- hexagonal-diamond germanium [P63/mmc], P = 1.5 GPa: PBEsol C44 38.81 GPa, Poisson's ratio ν_H in the Hill approximation 0.234, polycrystalline longitudinal sound velocity 5.034 km s⁻¹, aggregate shear-wave velocity V_S 2.967 km s⁻¹, Debye temperature from elastic constants 347.9 K [observed: Ge (Fd-3m) at ambient pressure: Poisson's ratio 0.207 (isotropic average of measured elastic constants), longitudinal speed of sound 5400 m/s, or 5.4 km/s, transverse speed of sound 3.26 km/s; Ge (phase not stated) at ambient pressure: Debye temperature 378 K (elastic-limit (low-temperature) value, semiconducting phase)]
- HfNiGe [F-43m]: r²SCAN C44 96.30 GPa, Poisson's ratio ν_H in the Hill approximation 0.255, polycrystalline longitudinal sound velocity 5.212 km s⁻¹, aggregate shear-wave velocity V_S 2.989 km s⁻¹, Debye temperature from elastic constants 388.8 K
- BeZnS2 [P-4m2]: PET-OMat-S (machine-learned potential) C44 58.34 GPa, Poisson's ratio ν_H in the Hill approximation 0.261, polycrystalline longitudinal sound velocity 6.480 km s⁻¹, aggregate shear-wave velocity V_S 3.687 km s⁻¹, Debye temperature from elastic constants 472.7 K
- AuCuGe2 [P-3m1]: PET-MAD-S 1.6 (machine-learned potential) C44 31.92 GPa, Poisson's ratio ν_H in the Hill approximation 0.362, polycrystalline longitudinal sound velocity 3.858 km s⁻¹, aggregate shear-wave velocity V_S 1.796 km s⁻¹, Debye temperature from elastic constants 232.7 K
- B1 titanium carbide: PBEsol C44 174.0 GPa, Poisson's ratio ν_H in the Hill approximation 0.212, polycrystalline longitudinal sound velocity 10.18 km s⁻¹, aggregate shear-wave velocity V_S 6.155 km s⁻¹, Debye temperature from elastic constants 943.3 K [observed: C44 175 GPa, Poisson's ratio 0.19 (ceramic, 298 K, hot-pressed, pulse echo overlap), longitudinal speed of sound 10.03 km/s (298 K), transverse speed of sound 6.1 km/s (ceramic, 96% dense, pulse-echo ultrasonic), Debye temperature 940 K (from elastic constants, per gram-atom basis, average or preferred value)]
- zinc-blende GaAs [F-43m]: PBEsol C44 55.20 GPa, Poisson's ratio ν_H in the Hill approximation 0.243, H_V (empirical estimate) 6.533 GPa, polycrystalline longitudinal sound velocity 4.904 km s⁻¹, aggregate shear-wave velocity V_S 2.858 km s⁻¹, Debye temperature from elastic constants 333.5 K [observed: C44 59.4 GPa (zinc blende), Poisson's ratio 0.24, Knoop hardness 750 kgf/mm² (300 K), longitudinal speed of sound 5.24 km/s, transverse speed of sound 3.35 km/s (single crystal, 300 K, piezoelectrically active shear mode), Debye temperature 346 K (zincblende, from elastic constants)]
- CaF2-type PtGa2, same cell size and shape as AuGa2: PBEsol C44 28.81 GPa, Poisson's ratio ν_H in the Hill approximation 0.364, polycrystalline longitudinal sound velocity 3.350 km s⁻¹, aggregate shear-wave velocity V_S 1.548 km s⁻¹, Debye temperature from elastic constants 195.4 K
- HfWNbC3 [P3m1]: PET-OMAD-S (machine-learned potential) C44 201.2 GPa, Poisson's ratio ν_H in the Hill approximation 0.265, polycrystalline longitudinal sound velocity 6.385 km s⁻¹, aggregate shear-wave velocity V_S 3.610 km s⁻¹, Debye temperature from elastic constants 535.8 K
- NbWSi4 [P4/mmm]: PET-OMAD-S (machine-learned potential) C44 150.1 GPa, Poisson's ratio ν_H in the Hill approximation 0.206, polycrystalline longitudinal sound velocity 6.870 km s⁻¹, aggregate shear-wave velocity V_S 4.179 km s⁻¹, Debye temperature from elastic constants 572.0 K
- rocksalt niobium carbide [Fm-3m]: PBE C44 167.3 GPa, Poisson's ratio ν_H in the Hill approximation 0.226, polycrystalline longitudinal sound velocity 8.603 km s⁻¹, aggregate shear-wave velocity V_S 5.121 km s⁻¹, Debye temperature from elastic constants 753.1 K [observed: C44 150 GPa (rock salt, single crystal), Poisson's ratio 0.22 (experiment of Brown et al. 1966), Debye temperature 742 K (from elastic constants, per gram-atom basis, average or preferred value)]
- MgZnTe2 [P-4m2]: PET-OMAD-S (machine-learned potential) C44 20.82 GPa, Poisson's ratio ν_H in the Hill approximation 0.327, polycrystalline longitudinal sound velocity 3.655 km s⁻¹, aggregate shear-wave velocity V_S 1.853 km s⁻¹, Debye temperature from elastic constants 197.7 K
- WCu [P4/nmm]: PET-OMAD-S (machine-learned potential) C44 70.83 GPa, Poisson's ratio ν_H in the Hill approximation 0.348, polycrystalline longitudinal sound velocity 4.585 km s⁻¹, aggregate shear-wave velocity V_S 2.212 km s⁻¹, Debye temperature from elastic constants 308.2 K